Calculated properties

Task: estimate the TASK result for the (110) surface of β-PtO2 [Pnnm] (12.7 Å film).
Answer: computed energy gap 0.00 eV
When PtO2 (P-3m1) is measured, the band gap is 1.8 eV (nanostructure, quoted from Jin et al.).

Task: estimate the DD-r²SCANH result for orthorhombic F1 H1 Mg1 O1 [Pmn2_1, #31].
Answer: computed energy gap 9.95 eV

Task: estimate the HSE12s result for the (100) surface of Hf2RuSi2 [P4/mbm] (12.5 Å film).
Answer: computed energy gap 0.00 eV

Task: estimate the r²SCAN+SOC result for the (1 0 0) face of orthorhombic Ag1 Ba1 Si1 [Immm, #71] (slab thickness = 6.7 Å).
Answer: computed energy gap 0.00 eV

Q: What does HISS give for the (1 1 0) face of tetragonal Mg5 Ni1 [P4/mmm, #123] (slab thickness = 8.8 Å)?
A: The computed energy gap is 0.00 eV.

Task: estimate the DFT (r2SCAN) result for a (110) surface slab of Sb1 Sc1 Se1 (slab thickness of about 11 Å, indexed in the ordered cell, Sc atoms nearest the surface replaced with Y).
Answer: computed energy gap 0.00 eV

Q: What does M08-SO give for tetragonal Ag1 Al1 Cu1 S4 Tl1 [I-4, #82]?
A: The computed energy gap is 3.35 eV.

Task: estimate the DFT-PBEsol result for ScPtAgIn [F-43m].
Answer: computed energy gap 0.00 eV

Q: What does hybrid DFT (HSE06) give for the (1 1 0) face of tetragonal Pt3 Rh5 [P4/mmm, #123] (slab thickness = 7.7 Å)?
A: The computed energy gap is 0.00 eV.

Task: estimate the hybrid DFT (HSE06) result for the (0 1 0) face of triclinic Br3 Cs1 In1 [P-1, #2] (slab thickness = 15.0 Å).
Answer: computed energy gap 3.73 eV

Task: estimate the hybrid DFT (HSE06) result for monoclinic Br1 Cd2 Cl3 F2 K2 [Pm, #6].
Answer: computed energy gap 4.82 eV

Q: What does HISS give for the (1 0 1) face of tetragonal Cu4 Pd5 W1 [P4/mmm, #123] (slab thickness = 11.0 Å)?
A: The computed energy gap is 0.00 eV.

Q: What does hybrid DFT (HSE06) give for V5Ni [Cmmm]?
A: The computed energy gap is 0.00 eV.

Task: estimate the hybrid DFT (HSE06) result for the (1 0 0) face of tetragonal Ca1 Ga1 Ge1 Rh2 [I4mm, #107] (slab thickness = 10.4 Å).
Answer: computed energy gap 0.00 eV

Task: estimate the hybrid DFT (HSE06) result for a (010) surface slab of Ni1 Pt3 W1 (slab thickness of about 14 Å, indexed in the ordered cell, Pt atoms nearest the surface replaced with Pd).
Answer: computed energy gap 0.00 eV

Q: What does PBEsol+DMFT give for an atomically thin sheet of monoclinic Cu1 F3 [C2/m, #12] (thickness of 2 layers)?
A: The computed energy gap is 4.47 eV.

Task: estimate the N12 result for orthorhombic HgO.
Answer: computed energy gap 1.13 eV
Experiment gives HgO (Pnma) a band gap of 1.9 eV (montroydite).

Task: estimate the hybrid DFT (HSE06) result for the (100) surface of PtZn3 [I4/mmm] (7.5 Å film).
Answer: computed energy gap 0.00 eV

Q: What does hybrid DFT (HSE06) give for the (1 1 0) face of orthorhombic C1 Hf3 Si1 [Cmcm, #63] (slab thickness = 6.5 Å)?
A: The computed energy gap is 0.00 eV.

Task: estimate the HISS result for the (010) surface of In4AlP2Sb3 [Cm] (4.4 Å film).
Answer: computed energy gap 2.21 eV

Task: estimate the WC result for the (100) surface of InGa2AsSb2 [Imm2] (8.6 Å film).
Answer: computed energy gap 0.83 eV

Task: estimate the HSE12 result for Al4Si2SeS [I-4].
Answer: computed energy gap 1.87 eV

Q: What does MS0 give for the (001) surface of YRuSn2 [Cmcm] (3.7 Å film)?
A: The computed energy gap is 0.00 eV.

Task: estimate the DD-RSH-CAM result for hexagonal C3 Ca3 Se1 [P-6m2, #187].
Answer: computed energy gap 2.35 eV